Simulation summary

| crystal | symmetry | case | theory | remark | mean atomic volume [Å³ per atom] | measured |
|---|---|---|---|---|---|---|
| Al₂Ga₂Sc | I4/mmm | - | r2SCAN meta-GGA | doubtful: two programs disagree under PBEsol | 17.8 | - |
| Mg8SeTe7 | Pmm2 | +1.5% uniaxial strain along [010] | r2SCAN meta-GGA | - | 32.9 | - |
| Pd₂SrAsP₃ | Imm2 | - | HSE12s | - | 20.1 | - |
| C₁₃H₁₀N₄O₅ | C2 | at 2 GPa | PET-MAD-S 1.6+D3(BJ) (machine-learned potential) | - | 8.7 | C13H10N4O5 (C2) at ambient pressure: volume = 9.89 Å³/atom (120 K, diffraction) |
| krypton (Kr) | Fm-3m | at 8 GPa | r²SCAN+D3(BJ) | - | 28.5 | - |
| Ag₃Hf | Pm-3m | - | SevenNet-0 (machine-learned potential) | - | 18.6 | - |
| Cr3Te4 | C2/m | - | PET-OMat-S (machine-learned potential) | - | 24.9 | - |
| Cs2FeBrF6 | I4/mmm | spins alternating (110) planes | DFT (PBEsol) | doubtful: the cells may differ in a second way, such as a distortion that only some of them made, so their differences needn't come from the stated change | 19.8 | - |
| SnPb₃S₄ | P-1 | C2/m order with 42% unlike pairs | HSE06 hybrid DFT | - | 26.1 | - |
| Rb4HfS4 | I-42m | at 1 GPa | HSE06 hybrid DFT | - | 40.4 | - |
| AlScZn₄O₇ | P6₃/mmc | - | DFT (PBEsol) | - | 11.3 | - |
| rhombohedral S | R-3 | at 8 GPa | r²SCAN+D3(BJ) | - | 17.9 | S (R-3) at ambient pressure: volume = 24.10 Å³/atom (diffraction) |
| SnIn₂Cu₃ | Amm2 | - | DFT (PBEsol) | - | 17.8 | - |
| Pb₇SSe₅Te | R3m | +3% uniaxial strain along [0001] | DFT (PBEsol) | - | 28.9 | - |
| V₃B₄ | Immm | -3% uniaxial strain along [001] | DFT (PBEsol) | - | 8.2 | unstrained V3B4 (Immm): volume = 8.52 Å³/atom (diffraction) |
| Pt₄NdBa | F-43m | - | r2SCAN meta-GGA | - | 20.2 | - |
| m-Nb₁₂O₂₉ | - | +0.8% biaxial strain in the (100) plane | r2SCAN meta-GGA | - | 14.2 | unstrained Nb12O29 (C2/m): volume = 13.96 Å³/atom (diffraction) |
| Ni₂PdB | Cmcm | +0.5% biaxial strain in the (001) plane | DFT (PBEsol) | - | 10.2 | - |
| Co₆Ta₇ | R-3m | - | EAM (force field) | - | 14.6 | - |
| Zn4NiAuGa2 | P4/mmm | - | r2SCAN meta-GGA | - | 14.9 | - |
| Cd₃Ti₉CN₂ | P-3m1 | - | HSE06 hybrid DFT | - | 14.5 | - |
| AlPd₃ | I4/mmm | - | vdW-DF | - | 15.7 | - |
| cotunnite-type magnesium hydride | - | - | DFT (PBEsol) | - | 8.1 | MgH2 (P42/mnm): volume = 10.27 Å³/atom (diffraction) |
| InBiCa₂S₅ | Cmc2₁ | at 4 GPa | CHGNet 0.3.0 (machine-learned potential) | - | 21.9 | - |